How well do first-principles methods describe Pt5Al3 (Pbam)?

Density: calculated: DFT-PBE 14.74 g/cm³; DFT-PBEsol 15.24 g/cm³; DFT (r2SCAN) 15.09 g/cm³ | experiment: 15.342 g/cm³ (X-ray)
Formation energy: calculated: r²SCAN+SOC -0.921 eV/atom; DFT-PBE -0.903 eV/atom; PET-OMAD-S (machine-learned potential) -0.912 eV/atom; hybrid DFT (HSE06) -1.097 eV/atom; DFT-PBEsol -0.919 eV/atom; BEEF-vdW -0.887 eV/atom; DFT (r2SCAN) -0.96 eV/atom | experiment: -704 kJ/mol, or -0.9121 eV/atom (formation enthalpy, quoted from the de Boer and Pretorius compilations)